Calculated properties

Crystal; Symmetry; System; Theory; Result
HfBi; Cmcm; -; r2SCAN, from the optical spectrum; Drude plasma frequency 2.40 eV
TiNbCCl2; P3m1; wavelength: 633, thickness: 10; PBEsol; "smallest principal value of ħω_p 0.29 eV; reflectance (633 nm) 37 %; quasi-static Q_LSPR (−ε1/ε2) at 633 nm 0.00; L* colour parameter 64; CIELAB a* 2; b* value 5"
RbInP2S6; P312; element: Rb; PBEsol, harmonic; "lowest q = 0 optical phonon frequency ω calculated with PBEsol (imaginary frequencies given as negative) 42 cm⁻¹; PBEsol maximum zone-center phonon frequency without the nonanalytic term 558 cm⁻¹; PBEsol frequency of the softest cell-doubling mode (negative values denote imaginary modes) 20 cm⁻¹; PBEsol frequency of the most unstable phonon mode (negative, or 0 if no mode is unstable) 0 cm⁻¹; maximum lattice vibrational frequency at the PBEsol level 592 cm⁻¹; average phonon frequency (PBEsol) 232 cm⁻¹"
BeAs; P4/nmm; -; r2SCAN+rVV10; "energy width ΔE of the transparent range above the lowest plasmon resonance 0.57 eV; spectral width of the hyperbolic region 2.36 eV; C* value in CIELAB colour space 4; L* colour parameter 87; CIELAB a* -1; b* value 3"
Ca2MgAl3; P63/mmc; -; r²SCAN; magnetization M 0.0 μ_B/atom
Mg2Pd5CdPb2; R3m; -; PBEsol, quasi-harmonic to first order; "αL (directional mean, 300 K, PBEsol) 18.2 ppm/°C; Grüneisen γ (PBEsol, 300 K) 2.59; isochoric thermal pressure coefficient at 300 K calculated with the PBEsol functional 6.04 MPa/K"
Mg5ScAl7Si5N18; P1; -; r²SCAN; magnetization M 0.0 μ_B/atom
BaI4; C2/m; -; r2SCAN+rVV10; E_f -1.2 eV/atom
Li3SbS3; R3c; -; r2SCAN+rVV10; E_f -1.1 eV/atom
Tl2SeO3; Cm; -; DD-r2SCANH with spin-orbit coupling; DD-r2SCANH minimum direct gap minus fundamental gap 0.00 eV
W2IrN; P-6m2; -; PBEsol; resistivity ρ at 300 K 18 μΩ cm
Cs2Mo3O10; C2/c; -; r²SCAN; low-frequency dielectric constant 8
RbSmTe2; R-3m; -; the Hubbard-I limit (on PBEsol, with multiplets scaled to measurement); "f-ion oxidation state (Hubbard-I) 3; energy to transfer an electron from the valence band to the f shell (Hubbard-I) 1.6 eV"
PtAlO2; R-3m; -; HSE06; calculated energy gap 0.0 eV
HfZrOCl2; P3m1; -; optB86b-vdW; "density 6.64 g cm⁻³; density of states at the Fermi level 0.50 per eV per atom"
CrP; Pnma; -; r²SCAN; "highest zone-centre vibrational wavenumber excluding the longitudinal-optical (LO) shift 388 cm⁻¹; frequency of the lowest-lying optical mode 151 cm⁻¹; root mean square phonon frequency ω_rms 277 cm⁻¹"